DFT results

PET-OMat-S (machine-learned potential) run on Rh5MoV4 (P4/mmm) finished: formation energy from the elements = -0.3 eV per atom
r2SCAN run on Al2Au3 (R-3m), Au_i^× defect, 35-atom cell, Au-rich finished: formation energy = 1.4 eV
optB88-vdW run on B2AsP (P-4m2) finished: volume = 13 Å³/atom
HSE12s run on SnCuAg(110) (F-43m), 8.6 Å film (remark: doubtful: it includes the strain energy of another functional's geometry) finished: specific surface energy = 0.7 J/m2
LDA run on Mo3S3SeTe2 (Cm), two-dimensional crystal, 1 layer (remark: doubtful: it includes the strain energy of another functional's geometry) finished: formation energy from the elements = -0.7 eV per atom
BEEF-vdW run on Cd7Se6Te (R3m), Bi substituting for Cd (site 5 of 7), 1 in 21 (remark: doubtful: it includes the strain energy of another functional's geometry) finished: substitutional energy = 1.7 eV
MACE-MPA-0 (machine-learned potential) run on PdCuAl2 (Fm-3m), (110) surface, 6.4 Å film finished: specific surface energy = 1.0 J/m2
r2SCAN run on CuAuPt4 (P4/mmm) finished: volume = 15 Å³/atom
HSE06 run on La2PdGa (P4/mmm), (110) surface, 7.7 Å film (remark: doubtful) finished: density of states within about 0.2 eV of the Fermi energy = 0.696 states/eV per atom
SOGGA run on CuCa2Ge2(010) (C2/m), 8.6 Å film finished: E_vac − EF = 3.3 eV
TPSS run on tetragonal strontium titanium oxide (I4/mcm), Bi_Sr defect, 1 in 8 finished: theoretical largest energy gap near the Fermi level = 2.283 eV, theoretical E_gap (HOMO-LUMO) = 0.000 eV; vs expt.: undoped SrTiO3 (perovskite, I4/mcm): band gap = 3.22 eV (single crystal, 8 K, photoluminescence)
r2SCAN+rVV10 run on Rh4ScMg (F-43m) finished: density of states within about 0.4 eV of the Fermi energy = 0.806 states/eV per atom